At the DFT-r2SCAN level, alpha-zirconium monosilicide shows a cell volume per atom of 17.7 Å3/atom. As measured, ZrSi (Pnma) has a volume of 17.41 Å³/atom (diffraction).
According to PET-MAD-S 1.6+D3(BJ) (machine-learned potential), In7GaSe4S4 (No. 156) has a VRH shear modulus G of 16.70 GPa, a Young's modulus E in the Hill approximation of 42.62 GPa, an elastic stiffness constant C11 of 76.36 GPa, an elastic stiffness constant C12 of 26.91 GPa, an elastic stiffness constant C13 of 12.91 GPa and an elastic stiffness constant C33 of 43.24 GPa.
At the DFT-r2SCAN level, Ba3Au2P4 (No. 12) shows a cell volume per atom of 25.1 Å3/atom.
At the rMS-RPBEl level, InGa4NAs4 (No. 160) shows a computed bandgap of 0.00 eV.
According to vdW-DF-C09, Mg2Cd2SSe2Te (Amm2) has a CBM effective mass of 0.14 m0.
According to r²SCAN+rVV10, RhCo5 (No. 189) has an enthalpy of formation of 0.00 eV atom⁻¹.
At the DFT-r2SCAN level, ZrMo2O8 (C2/m) (-1.6% uniaxial strain along [001]) shows a computed bandgap of 3.32 eV.
At the DFT (LDA) level, YAgSe2 (C2/m) shows a CBM effective mass of 0.18 m0.